First-principles data

According to PET-OMAD-S (machine-learned potential), a 2D sheet of tantalum disulphide (remark: without LO-TO splitting) has a maximum zone-center phonon frequency (no LO-TO splitting) of 375 1/cm.
According to GGA-PBE, Sn3SiO8 (space group Cmmm) (remark: without LO-TO splitting) has a maximum zone-center phonon frequency (no LO-TO splitting) of 755 1/cm.
According to WC, B2 CoFe (space group #221) (remark: without LO-TO splitting) has a maximum zone-center phonon frequency (no LO-TO splitting) of 255 1/cm.
At the PET-MAD-S 1.6 (machine-learned potential) level, tetragonal PbZnTe2 (space group #140) (remark: without LO-TO splitting) shows a maximum zone-center phonon frequency (no LO-TO splitting) of 190 1/cm.
According to PET-OMAD-S (machine-learned potential), MgZnO2 (space group P-6m2) (remark: without LO-TO splitting) has a maximum zone-center phonon frequency (no LO-TO splitting) of 506 1/cm.
According to GGA-PBE, cubic caesium lead chloride ((001) biaxial strain, ε = -1.6%) (remark: without LO-TO splitting) has a maximum zone-center phonon frequency (no LO-TO splitting) of 147 1/cm.
At the MACE-MPA-0 (machine-learned potential) level, monoclinic RbAu3S2 (space group #12) (remark: without LO-TO splitting) shows a maximum zone-center phonon frequency (no LO-TO splitting) of 353 1/cm.
According to GGA-PBE, rhombohedral GaBAsSb (space group #160) (remark: without LO-TO splitting) has a maximum zone-center phonon frequency (no LO-TO splitting) of 591 1/cm.
At the GGA-PBE level, a 2D sheet of GeSnSe4 (isotropic in-plane strain of +2.4%) (remark: without LO-TO splitting) shows a maximum zone-center phonon frequency (no LO-TO splitting) of 261 1/cm.
According to GGA-PBEsol, triclinic Ga5Al3P4As4 (space group #1) (keeping the In5Al3P4As4 lattice) (remark: without LO-TO splitting) has a maximum zone-center phonon frequency (no LO-TO splitting) of 354 1/cm.
At the SevenNet-l3i5 (machine-learned potential) level, orthorhombic Ga5P4As (space group #44) (remark: without LO-TO splitting) shows a maximum zone-center phonon frequency (no LO-TO splitting) of 328 1/cm.
According to vdW-DF-cx, L12 PtNi3 (space group #221) (remark: without LO-TO splitting) has a maximum zone-center phonon frequency (no LO-TO splitting) of 289 1/cm.
At the GGA-PBE level, Cu2ZnSnO4 (space group I-4) (remark: without LO-TO splitting) shows a maximum zone-center phonon frequency (no LO-TO splitting) of 493 1/cm.
According to PET-OMat-S (machine-learned potential), MgTiHg6 (space group P-6m2) (remark: without LO-TO splitting) has a maximum zone-center phonon frequency (no LO-TO splitting) of 181 1/cm.
According to GFN1-xTB (tight binding), a 2D sheet of tungsten(IV) sulfide (isotropic in-plane strain of +2%) (remark: without LO-TO splitting) has a maximum zone-center phonon frequency (no LO-TO splitting) of 436 1/cm.
According to PET-MAD-S 1.6 (machine-learned potential), TaC (space group Fm-3m) (on the lattice of ZrC) (remark: without LO-TO splitting) has a maximum zone-center phonon frequency (no LO-TO splitting) of 379 1/cm.
At the PET-MAD-S 1.6 (machine-learned potential) level, NaCl-type indium monoantimonide (remark: without LO-TO splitting) shows a maximum zone-center phonon frequency (no LO-TO splitting) of 97 1/cm. Measurements on InSb (zincblende, F-43m) find a highest zone-centre phonon of 179.6 cm⁻¹ (300 K, polarized micro-Raman).
According to GGA-PBE, trigonal Na3Li3Sb2 (space group #156) (remark: without LO-TO splitting) has a maximum zone-center phonon frequency (no LO-TO splitting) of 307 1/cm.
According to r2SCAN meta-GGA, Y2CdS4 thiospinel (remark: without LO-TO splitting) has a maximum zone-center phonon frequency (no LO-TO splitting) of 335 1/cm.
According to GGA-PBE, Ge3Sn (space group P2/m) (remark: without LO-TO splitting) has a maximum zone-center phonon frequency (no LO-TO splitting) of 262 1/cm.
According to GGA-PBE, trigonal GaAl2PAs2 (space group #156) (uniaxially strained by -1.5% along [0001]) (remark: without LO-TO splitting) has a maximum zone-center phonon frequency (no LO-TO splitting) of 399 1/cm.
According to GGA-PBE, tetragonal zirconium titanate (space group #119) (+4.5% biaxial (001) strain at constant perpendicular cell length) (remark: without LO-TO splitting) has a maximum zone-center phonon frequency (no LO-TO splitting) of 524 1/cm. Experiment gives unstrained ZrTiO4 (zirconium titanate, Zr/Ti disordered, Pbcn) a highest zone-centre phonon of 790 cm⁻¹ (powder, Raman spectroscopy).
At the MACE-MPA-0 (machine-learned potential) level, Bi2O2Se (space group I4/mmm) (at 1.5 GPa) (remark: without LO-TO splitting) shows a maximum zone-center phonon frequency (no LO-TO splitting) of 424 1/cm.
At the PET-OMat-S (machine-learned potential) level, trigonal BeZn2SSe2 (space group #156) (remark: without LO-TO splitting) shows a maximum zone-center phonon frequency (no LO-TO splitting) of 520 1/cm.